Calculated properties

GFN1-xTB (tight binding) gives In2GaP3 (P3m1) an arithmetic mean of the Voigt and Reuss shear moduli of 29.59 GPa, a VRH Young's modulus of 77.84 GPa, a single-crystal elastic constant C11 of 111.5 GPa, a single-crystal elastic constant C12 of 48.94 GPa, a single-crystal elastic constant C13 of 45.58 GPa and a single-crystal elastic constant C33 of 129.2 GPa.
DFT-PBEsol predicts that FeCo7 (P4/mmm, No. 123) has a ΔH_f of 0.0 eV per atom.
MACE-MPA-0+D3(BJ) (machine-learned potential) gives GeHfO4 (Cmmm, No. 65) an atomic volume of 11 Å³ per atom. When GeHfO4 (I41/a) is measured, the volume is 10.34 Å³/atom (diffraction).
MACE-MPA-0 (machine-learned potential) gives HfZrCN (Pmn21, No. 31) an energy difference ΔE with respect to the Pmm2 ordered configuration of -1.329 meV atom⁻¹.
DFT-PBEsol predicts that Fe7Co4Ni3 (Pm, No. 6) (strained +2.25% in shear between [001] and [010]) has a total magnetic moment per atom of 1.8 Bohr magnetons per atom.
SevenNet-0 (machine-learned potential) gives Y4ZnN4O (P-43m) an atomic volume of 15 Å³ per atom.
HSE06@PBE predicts that Ba2ZrPbO6 (Fm-3m, No. 225) (+1% equibiaxial strain in (111)) has a calculated direct gap E_g,dir of 3.963 eV.
DFT-PBE gives La2TiScO6 (P4/mmm) a density of states at the Fermi energy of 0.355 states/eV per atom.